KBe2BO3F2 (R32, no. 155), radium at the potassium position (Ra_K), 1/4 substitution; rSCAN (remark: doubtful: it includes the strain energy of another functional's geometry); substitution energy: 1.17 eV
Ni2ZrGe2 (I4/mmm); PBEsol+DMFT; largest lasting moment of a d shell in the paramagnet: 0.074 μB; largest instantaneous moment of a d shell: 0.971 μB; mass enhancement of the quasiparticles: 1.183
TiNb4C4 (I4/m, no. 87); BEEF-vdW; density of states within about 0.4 eV of the Fermi level: 0.435 states/eV per atom
MoNi3 (P63/mmc, no. 194); DFT (r2SCAN); volume: 11.6 Å³/atom [experimental value: MoNi3 (Pmmn): volume = 11.90 Å³/atom (diffraction)]